DFT results

Compound	Symmetry	Case	measured	Method	Remark	Result
CaGa4Ni	Pmma, no. 51	(001) slab, film thickness 20.5 Å	-	HSE06	-	electron work function 3.3 eV
Ba2O5W	Pnma, no. 62	cesium-on-barium substitution (CsBa) (site 1 of 2), site fraction 1/8	undoped Ba2O5W (Pnma): band gap 3.9 eV (powder, UV-vis diffuse reflectance)	DD-r²SCANH	-	computed largest eigenvalue gap in the neighborhood of the Fermi level 3.456 eV; computed HOMO-LUMO gap 0.984 eV; cell spin magnetic moment 1 μ_B; maximum local spin moment 0.357 μ_B
orthorhombic perovskite O3RhSm	-	(100) slab, film thickness 11.4 Å	-	PBEsol	-	maximum local spin moment 5.016 μ_B
Ba2Bi2Se5	P-3m1, no. 164	tellurium-on-selenium substitution (TeSe) (next to 3 Bi), site fraction 1/20	-	LDA	doubtful: it includes the strain energy of another functional's geometry	substitutional energy 0.1 eV
Hf3N2O3	Cm, no. 8	selenium-on-nitrogen substitution (SeN) (site 1 of 4), site fraction 1/8	-	PBEsol	doubtful: two programs disagree under PBEsol	substitutional energy 3.4 eV
yttrium tetraboride	P4/mbm, no. 127	-	-	PBEsol	-	N(E) within ~0.4 eV of E_F 0.111 states/eV per atom
CGaTi2	R-3m, no. 166	-	-	LDA	-	N(E) within ~0.2 eV of E_F 0.365 states/eV per atom; average electron speed at the Fermi level 4.108 10⁵ m/s
CuPt2W	P4/mmm, no. 123	neutral antisite copper on the platinum sublattice (CuPt), supercell size: 32 atoms, reference: pure elements	-	N12	doubtful: it includes the strain energy of another functional's geometry	formation energy E_f 0.9 eV
Hf3Rh2CuGaAl2	Amm2	(010) surface, 6.2 Å film	-	LDA	-	computed E_g 0.0 eV
Ga2MgSrZn	I-4m2, no. 119	germanium-on-gallium substitution (GeGa), site fraction 1/10	-	MACE-MPA-0 (machine-learned potential)	-	substitutional energy -0.3 eV
As3Rb2	Fmmm, no. 69	neutral copper interstitial (Cu_i), supercell of 30 atoms	-	HSE06	-	computed largest eigenvalue gap in the neighborhood of the Fermi level 0.443 eV; computed HOMO-LUMO gap 0.000 eV
B2C2Mg	Pnnm, no. 58	(001) slab, film thickness 8.3 Å	-	PET-MAD-S 1.6 (machine-learned potential)	-	surface formation energy 2.7 J m-2